Simulation summary

Calculations on PdCdIn<sub>4</sub> [P4/mmm] with LDA+SOC yield an average DOS within approximately ±0.2 eV of the Fermi level of 0.359 states/eV per atom.
With DFT-r2SCAN, we obtain for NiGa<sub>2</sub> [P4/mmm] an E<sub>form</sub> of -0.3 eV per atom.
Calculations on Fe3Pd5 [Cmmm] (spins ferromagnetic) with DFT-PBEsol yield an atomic volume of 14 Å³/atom.
Calculations on MgGeN2 [R-3m] with HSE06+BSE yield a RI at 589 nm (incl. excitons) of 2.497.
With SevenNet-0+D3(BJ) (machine-learned potential), we obtain for AsSeF [P2<sub>1</sub>] (remark: without LO-TO splitting) a highest optical phonon frequency at Γ of 423 cm-1.
With DFT (LDA), we obtain for Co<sub>3</sub>Ni [P-6m2] (at p = 8 GPa) an average DOS within approximately ±0.2 eV of the Fermi level of 0.948 states/eV per atom, an avg. Fermi velocity v<sub>F</sub> of 3.086 10⁵ m/s, a spin polarisation near the Fermi level of -66.95 % and a largest single-site spin moment (m<sub>max</sub>) of 1.625 μB.
Calculations on MnFe<sub>8</sub>Pt<sub>3</sub> [P2/m] with DFT-PBEsol (remark: not the ground state) yield an E<sub>form</sub> of 0.0 eV per atom.
With DFT-r2SCAN, we obtain for La<sub>6</sub>Co<sub>2</sub>Pd [P-31m] (P-31m site ordering, fraction of unlike pairs = 67%) an average DOS within approximately ±0.4 eV of the Fermi level of 1.013 states/eV per atom.
Calculations on Hf<sub>2</sub>ZrCo<sub>3</sub> [P4/mmm] with DFT-PBEsol yield an isotropic shear modulus μ (Hill approximation) of 43.95 GPa, a Young's modulus (Voigt–Reuss–Hill average) of 120.4 GPa, a second-order elastic constant C<sub>11</sub> of 200.3 GPa, a second-order elastic constant C<sub>12</sub> of 109.6 GPa, a second-order elastic constant C<sub>13</sub> of 140.3 GPa and a second-order elastic constant C<sub>33</sub> of 215.5 GPa.
With DFT-r2SCAN, we obtain for Y<sub>7</sub>In<sub>2</sub>Se<sub>3</sub> [C2/m] (+3% biaxial strain parallel to (001)) a maximum first-shell bond length around selenium of 2.941 Å and an ε<sub>zz</sub> (z normal to the (001) plane) of -2.831 %.
Calculations on Cs<sub>3</sub>RbOI<sub>2</sub> [Immm] (in the unit cell of Cs<sub>3</sub>RbOBr<sub>2</sub>) with AM05 yield a calculated VBM–CBM gap of 1.1 eV.
With DFT-HSE06, we obtain for GaVO<sub>4</sub> [Cmcm] (+0.75% uniaxial strain parallel to [100]) a calculated VBM–CBM gap of 4.8 eV.
With DFT-PBEsol, we obtain for Hf<sub>2</sub>Zn<sub>3</sub>Si [Fmmm] an atomic volume of 16 Å³/atom.
With DFT-r2SCAN, we obtain for PdNi<sub>5</sub>Te<sub>6</sub>Se<sub>2</sub> [R3m] (at p = 1.5 GPa) an atomic volume of 21 Å³/atom.
With LDA (VWN), we obtain for Rh<sub>2</sub>In<sub>2</sub>Sn [P-3m1] an average DOS within approximately ±0.2 eV of the Fermi level of 0.457 states/eV per atom.
With r²SCAN+D3(BJ), we obtain for Ga<sub>6</sub>Al<sub>2</sub>Se<sub>5</sub>S<sub>3</sub> [P3m1] (-1.5% biaxial strain parallel to (0001)) a conduction-band effective mass of 0.72 mₑ.
Calculations on K<sub>2</sub>TaBr<sub>6</sub> [Fm-3m] (-1.5% biaxial strain parallel to (001)) with PET-MAD-S 1.6 (machine-learned potential) yield a strain energy of 1.024 meV atom⁻¹ and a mean in-plane stress (negative in compression) of -0.367 GPa.
Calculations on TaO [P4/nmm] with PBEsol+U yield an average DOS within approximately ±0.2 eV of the Fermi level of 0.633 states/eV per atom and an avg. Fermi velocity v<sub>F</sub> of 3.870 10⁵ m/s.
With DFT-PBEsol, we obtain for Ti<sub>3</sub>Rh<sub>6</sub>MnFe<sub>2</sub> [C2/m] (remark: not the ground state) a magnetic moment of 0.7 μB per atom.
With rVV10, we obtain for C<sub>8</sub>H<sub>4</sub>N<sub>2</sub>S<sub>2</sub> [P2<sub>1</sub>/c] (at p = 4.5 GPa) an atomic volume of 10 Å³/atom. Experiment gives C8H4N2S2 (P21/c) at ambient pressure a volume of 11.69 Å³/atom (153 K, diffraction).
With SOGGA, we obtain for Ca<sub>2</sub>MgZnN [P4/mmm] an average DOS within approximately ±0.2 eV of the Fermi level of 0.572 states/eV per atom, an isotropic shear modulus μ (Hill approximation) of 39.03 GPa, a Young's modulus (Voigt–Reuss–Hill average) of 95.43 GPa, a second-order elastic constant C<sub>11</sub> of 108.4 GPa, a second-order elastic constant C<sub>12</sub> of 23.60 GPa and a second-order elastic constant C<sub>13</sub> of 34.12 GPa.
With WC, we obtain for Ti<sub>4</sub>AlC<sub>2</sub>S [P-6m2] an average DOS within approximately ±0.2 eV of the Fermi level of 0.294 states/eV per atom.
With DD-RSH-CAM, we obtain for Mg<sub>3</sub>CdBeSeTe<sub>4</sub> [Cm] a calculated min. direct gap of 2.776 eV.
Calculations on Y<sub>2</sub>CF<sub>2</sub> [P-3m1] with PBEsol+SOC yield a calculated min. direct gap of 1.200 eV.
With HLE17, we obtain for a sheet of Ge<sub>2</sub>SeTe (-1.5% in-plane biaxial strain) a calculated VBM–CBM gap of 0.9 eV.
With DFT-PBEsol, we obtain for CaInF6 [Fm-3m] (+1.5% biaxial strain in the (001) plane) a strain energy of 3.464 meV atom⁻¹ and a mean in-plane stress (negative in compression) of 1.809 GPa.
With DFT-r2SCAN, we obtain for Sc<sub>4</sub>PtInAlGa [R3m] an atomic volume of 20 Å³/atom.
Calculations on VAu<sub>4</sub> [C2/m] (applied [010]–[100] shear of +2.4%) with DFT-r2SCAN yield a calculated VBM–CBM gap of 0.0 eV.
Calculations on Ca<sub>2</sub>RuCuO<sub>6</sub> [R3] (in the unit cell of Ca<sub>2</sub>RuAgO<sub>6</sub>) with DFT-r2SCAN (remark: doubtful) yield a magnetic moment of 0.1 μB per atom.
With r²SCAN+D3(BJ), we obtain for TiSn<sub>2</sub>VSe<sub>3</sub>S<sub>5</sub> [Pm] a calculated VBM–CBM gap of 0.0 eV.
Calculations on Nb<sub>2</sub>MoRu [P4/mmm] with DFT-r2SCAN yield an atomic volume of 16 Å³/atom.
With rVV10, we obtain for HfMo<sub>2</sub>Se<sub>2</sub>Te<sub>4</sub> [P3m1] an E<sub>form</sub> of -0.5 eV per atom.